sphalerite-type Al₀.₆₇Sc₀.₃₃N with Lu occupying 16.7% of the cation sublattice, stress-free, one quasi-random Al24Sc16Lu8N48 cell by PBEsol (remark: not checked against measurements) → unit-cell edge length a 4.648 Å
polar orthorhombic (Pca21) Hf₀.₅Zr₀.₅O₂ with Y on 6.25% of the cation sites and compensating vacancies on 1.56% of the O sites, (001) film at 0% biaxial strain, one quasi-random Hf15Zr15Y2O63 cell by PBEsol (remark: not checked against measurements) → unit-cell edge length a 5.253 Å, cell parameter b 5.050 Å, c-axis lattice parameter 5.084 Å
perovskite BaTiO₃ with 2 La substituting for Ba and 1 Ba vacancy per 8 formula units, lowest arrangement found, stress-free, space group Cm, pseudocubic axes a ≤ b ≤ c by r2SCAN+rVV10 (remark: not checked against measurements) → unit-cell edge length a 3.942 Å, unit-cell edge length b 3.954 Å, c-axis lattice constant 3.954 Å, cell volume per formula unit 61.64 Å3, average cation–anion–cation bond angle between linked octahedra 171.6 °, maximum lattice angle deviation from 90° 0.1 °
wurtzite Al0.67Sc0.33N with Gd on 12.5% of the cation sites, stress-free, one quasi-random Al26Sc16Gd6N48 cell by r²SCAN (remark: not checked against measurements) → unit-cell edge length a 3.370 Å, c-axis lattice parameter 5.062 Å
zinc blende Al₀.₇₅Sc₀.₂₅N doped with Ge on 12.5% of cation sites, charge-compensated by cation vacancies on 4.17% of cation sites, stress-free, one quasi-random Al28Sc12Ge6N48 cell by PBEsol (remark: not checked against measurements) → unit-cell edge length a 4.512 Å
8-formula-unit anatase TiO₂ cell containing 2 B_Ti and 1 oxygen vacancy (V_O), lowest arrangement found, stress-free, space group P1, the ideal anatase cell's axes a ≤ b by PBEsol (remark: not checked against measurements; the anatase cell is probably only metastable) → unit-cell edge length a 3.716 Å, unit-cell edge length b 3.832 Å, c-axis lattice constant 9.548 Å, cell volume per formula unit 33.94 Å3, maximum lattice angle deviation from 90° 3.2 °
BaZnGe (space group P6₃/mmc) by r²SCAN → lattice parameter along the a axis 4.425 Å, c-axis lattice parameter 9.780 Å [measured: a = 4.457, c = 9.655 Å (diffraction)]
polar orthorhombic (Pca21) ZrO₂ with Y on 6.25% of the cation sites and Ta on 6.25% of the cation sites, (001) film at +2% biaxial strain, one quasi-random Zr28Y2Ta2O64 cell by LDA (remark: not checked against measurements) → unit-cell edge length a 5.320 Å, cell parameter b 5.124 Å, c-axis lattice parameter 4.972 Å